Computed values

At the PBEsol level, LiAgS in P4₂/mmc shows a volume of 17.4 A^3/atom.

According to LDA, Al₂AsBi in R3m has a volume of 26.4 A^3/atom.

According to MACE-MPA-0 (machine-learned potential), Si5C3SnGe in Cm has a volume of 14.7 A^3/atom.

At the SevenNet-l3i5 (machine-learned potential) level, MgSiN₂ in R3̄m shows a volume of 8.6 A^3/atom.

At the r²SCAN level, cubic SrF2 in Fm-3m shows a volume of 16.2 A^3/atom. In experiments on SrF2 (Fm-3m), the volume is 16.26 Å³/atom (diffraction).

According to revPBE, CuAu-ordered Al₀.₅Ga₀.₅N in P4̄m2 has a volume of 11.6 A^3/atom.

According to MACE-MPA-0 (machine-learned potential), Li₃AlGa₂S₃Se₃ in Cm has a volume of 17.9 A^3/atom.

At the PET-OMat-S (machine-learned potential) level, Ta₂Nb₃CN₄ in I4/mmm shows a volume of 11.1 A^3/atom.

According to PET-OMAD-S (machine-learned potential), InGa₃PBiSb₂ in Cm has a volume of 28.3 A^3/atom.

According to MACE-MPA-0 (machine-learned potential), MgEu in Pm3̄m has a volume of 32.6 A^3/atom.

According to PET-OMAD-S (machine-learned potential), NbSb₂ in C2/m has a volume of 22.2 A^3/atom. When it is measured, the volume is 22.25 Å³/atom (130 K, diffraction).

According to PBEsol, Ca₃MgTe₈ in R3̄ has a volume of 32.9 A^3/atom.

According to PBE, Zr₃Ga₂ in P4/mbm has a volume of 20.1 A^3/atom. When it is measured, the volume is 19.94 Å³/atom (diffraction).

According to PBE, face-centered cubic Ru has a volume of 13.8 A^3/atom. Measurements on Ru (P63/mmc) find a volume of 13.57 Å³/atom (diffraction).

At the PBEsol level, FeW₇Ni₂ in Amm2 shows a volume of 14.3 A^3/atom.

According to Stillinger-Weber (force field), ordered CdTe₀.₇₅S₀.₂₅ in P4̄3m has a volume of 31.5 A^3/atom.

At the PBE level, rutile GeO₂ shows a volume of 9.8 A^3/atom. Experimentally, it has a volume of 9.23 Å³/atom (diffraction).

According to revPBE, tr3-CaSi₂ has a volume of 22.9 A^3/atom. As measured, CaSi2 (P-3m1) has a volume of 22.25 Å³/atom (diffraction).

According to PBE, CaMgScGe₂ in Cmmm has a volume of 22.2 A^3/atom.

At the PET-OMat-S (machine-learned potential) level, Ru₂GaBi in P2₁ shows a volume of 17.1 A^3/atom.

At the MACE-MPA-0 (machine-learned potential) level, MnMoO₄ in P2/c (remark: not the ground state) shows a volume of 12.1 A^3/atom. In the lab, MnMoO4 (C2/m) shows a volume of 14.23 Å³/atom (diffraction).

At the PET-MAD-S 1.6 (machine-learned potential) level, YRu₃Si₂ in P6/mmm shows a volume of 15.9 A^3/atom.

At the PBE level, TiCo₂Al in P4/mmm shows a volume of 12.5 A^3/atom.

At the PBEsol level, TiMoN₂ in P3̄m1 shows a volume of 9.6 A^3/atom.